Compound & Space group & Case & Functional & Remark & Result & measured \\
\hline
SnSi5 & P-3m1 & P substituting for Si (site 3 of 5), 10% P & DFT (PBEsol) & - & cell length a 3.976 Å; c 19.16 Å; average bond length at the dopant site (4 nearest neighbors) 2.331 Å; ΔV/V (per-atom volumes) -1.018 % & - \\
ordered Ga$_{0.2}$Al$_{0.8}$P & Cm & Si incorporated on the P sublattice (site 3 of 5), 1 out of 15 & DFT (PBEsol) & - & cell length a 6.701 Å; cell length b 3.870 Å; c 16.01 Å; average bond length at the dopant site (4 nearest neighbors) 2.408 Å; ΔV/V (per-atom volumes) 0.791 % & - \\
Sc$_5$InN$_6$ & P$\bar{3}$m1 & Si incorporated on the In sublattice, 1 out of 4 & DFT-LDA & - & cell length a 3.145 Å; c 15.30 Å; average bond length at the dopant site (6 nearest neighbors) 2.025 Å; ΔV/V (per-atom volumes) -1.999 % & - \\
ordered Ta$_{0.5}$Nb$_{0.5}$C & P$\bar{6}$m2 & (11$\bar{2}$0) slab, slab thickness = 6.0 Å & DFT-LDA & - & work function 4.05 eV & - \\
rhombohedral aluminium carbide & R$\bar{3}$m & - & PET-OMAD-S+D3(BJ) (machine-learned potential) & - & mean atomic volume 11.2 Å³/atom & volume = 11.42 Å³/atom (diffraction) \\
HfSnO$_4$ & Cm & neutral missing O atom (site 2 of 8), 36-atom supercell & DFT (PBEsol) & - & mean radial shift ⟨Δr⟩ of the defect's first neighbours (negative if inward) 0.019 Å; greatest distance moved by any host atom 0.140 Å & - \\
WMoSe4 & P-6m2 & Fe substituting for Mo, under -1.6% of biaxial strain in the (0001) plane, 1 in 4 & PBE+D3(BJ) & - & total spin moment per cell 2 μB; largest local spin magnetic moment μ$_{spin}$ 1.877 μB & - \\
monoclinic hafnia & P2$_1$/c & (010) slab, slab thickness = 5.2 Å & DFT (PBEsol) & - & average nearest-neighbor distance 1.957 Å; distance between the top and bottom atomic planes of the slab 4.102 Å; smallest interatomic separation 1.906 Å & - \\
LiAlF$_4$ (lithium tetrafluoroaluminate) & P$\bar{4}$3m & (110) slab, slab thickness = 11.7 Å & HSE06@PBE & - & ionization potential (IP) 11.57 eV & - \\
NiCuAl$_2$ & P4/mmm & - & DFT (PBE) & doubtful: it includes the strain energy of another functional's geometry & E$_f$ -0.44 eV/atom & - \\
RuPd$_2$NiGe$_2$ & P$\bar{4}$m2 & (001) slab, slab thickness = 6.5 Å & DFT (PBE) & - & density of states N(E) averaged over approximately E$_F$ ± 0.2 eV 1.188 states/eV per atom & - \\
SiSb$_2$O$_7$ & P6$_3$/m & - & r2SCAN meta-GGA & - & E$_f$ -1.68 eV/atom & - \\
δ-AuSn & P6$_3$/mmc & (10$\bar{1}$0) slab, slab thickness = 7.5 Å & PBE+D3(BJ) & - & work function 4.17 eV & - \\
Ga$_3$As$_2$Sb & P3m1 & neutral missing Ga atom (site 2 of 6), relative to the pure elements, supercell of 36 atoms & SevenNet-0+D3(BJ) (machine-learned potential) & - & defect formation enthalpy ΔH$_f$ 0.90 eV & - \\
NbMoSe4 & Pmmn & - & vdW-DF2 & doubtful & density of states N(E) averaged over approximately E$_F$ ± 0.4 eV 0.505 states/eV per atom & - \\
In$_5$BN$_6$ & P31m & Sn incorporated on the In sublattice (site 2 of 2), 1 out of 15 & DFT-LDA & - & ΔE$_{sub}$ 0.61 eV & - \\